Q: What does DFT (r2SCAN) give for PdAu in C2/m?
A: The a is 9.406 Å, the b lattice parameter is 2.866 Å and the c is 4.883 Å.

Q: What does DFT (r2SCAN) give for the point defect Zr_Ti (site 2 of 3) in monoclinic Co6Ti5Sc in C2/m (1 in 10)?
A: The a is 7.436 Å, the b lattice parameter is 12.87 Å, the c is 4.290 Å, the doped-site bond distance d_avg, averaged over the 8 nearest neighbours is 2.666 Å and the per-atom volume change ΔV/V0 is 2.032 %.

Q: What does DFT (r2SCAN) give for Fe4IrCoGe2 in P-4m2?
A: The a is 4.075 Å and the c is 5.888 Å.

Q: What does DFT (r2SCAN) give for the point defect C_As (site 5 of 5) in orthorhombic In8PAs7 in Pmm2 (1 in 14)?
A: The a is 4.246 Å, the b lattice parameter is 8.468 Å, the c is 12.10 Å, the doped-site bond distance d_avg, averaged over the 4 nearest neighbours is 2.234 Å and the per-atom volume change ΔV/V0 is -3.377 %.

Task: estimate the DFT (r2SCAN) result for Re substituting for Fe (site 1 of 2) in Fe3O4 in Amm2 (1 in 18).
Answer: a 9.892 Å, b lattice parameter 2.791 Å, c 9.872 Å, doped-site bond distance d_avg, averaged over the 6 nearest neighbours 2.033 Å and per-atom volume change ΔV/V0 1.271 %

Task: estimate the rVV10 result for monoclinic Fe2NbTe3 in P21/m.
Answer: a 7.889 Å, b lattice parameter 3.670 Å, c 10.46 Å, ρ 6.766 g cm⁻³, mean NN distance 2.628 Å and β angle of the conventional unit cell 107.8 deg

Task: estimate the DFT (r2SCAN) result for TaV4Mo5 in P4/mmm.
Answer: a 3.093 Å, c 15.45 Å, ρ 9.710 g cm⁻³, mean NN distance 2.665 Å and closest atom–atom distance 2.652 Å

Experimentally, GaCr2C (P63/mmc) has a density of 6.81 g/cm³ (theoretical density from lattice parameters).
Q: What does DFT-PBEsol give for rhombohedral GaCr2C in R-3m?
A: The a is 2.837 Å, the c is 18.86 Å, the ρ is 7.036 g cm⁻³, the mean NN distance is 2.122 Å and the closest atom–atom distance is 1.942 Å.

As measured, PdMn (P4/mmm) has a = 2.877, c = 3.585 Å (diffraction).
Task: estimate the DFT-PBEsol result for tetragonal PdMn in P4/mmm (remark: not the ground state).
Answer: a 2.925 Å, ρ 9.309 g cm⁻³, mean NN distance 2.666 Å and average distance from Pd to its 12 nearest neighbors 2.752 Å

In the lab, Te4O9 (R-3) shows a = 9.32, c = 14.486 Å (diffraction).
Q: What does r²SCAN+rVV10 give for rhombohedral Te4O9 in R-3?
A: The a is 9.314 Å.

Task: estimate the DFT-PBEsol result for the point defect S_O (5-fold site) in orthorhombic FeLaO3 in Pnma (1 in 24).
Answer: a 5.428 Å, b lattice parameter 7.802 Å, c 5.462 Å, doped-site bond distance d_avg, averaged over the 2 nearest neighbours 2.160 Å and per-atom volume change ΔV/V0 4.008 %

Task: estimate the DFT (r2SCAN) result for tetragonal Ir6RuV in P4/mmm.
Answer: a 5.403 Å and c 3.818 Å

Q: What does DFT (r2SCAN) give for Zn substituting for Al in Zr5AlC2 in P-6m2 (1 in 4)?
A: The a is 3.306 Å, the c is 15.29 Å, the doped-site bond distance d_avg, averaged over the 12 nearest neighbours is 3.175 Å and the per-atom volume change ΔV/V0 is -0.045 %.

Task: estimate the DFT (r2SCAN) result for S substituting for Se (site 1 of 2) in Y4AsSe3 in I4/mmm (1 in 12).
Answer: a 5.755 Å, c 11.55 Å, doped-site bond distance d_avg, averaged over the 6 nearest neighbours 2.836 Å and per-atom volume change ΔV/V0 -0.724 %

Q: What does DFT-PBEsol give for Cd substituting for Rh in L12 TaRh3 in Pm-3m (1 in 24)?
A: The a is 3.860 Å, the doped-site bond distance d_avg, averaged over the 12 nearest neighbours is 2.777 Å and the per-atom volume change ΔV/V0 is 1.082 %.

Task: estimate the DFT (r2SCAN) result for the point defect Hg_Zn (site 1 of 3) in tetragonal Zn11Sr in I41/amd (1 in 22).
Answer: a 10.67 Å, c 6.835 Å, doped-site bond distance d_avg, averaged over the 12 nearest neighbours 2.902 Å and per-atom volume change ΔV/V0 1.908 %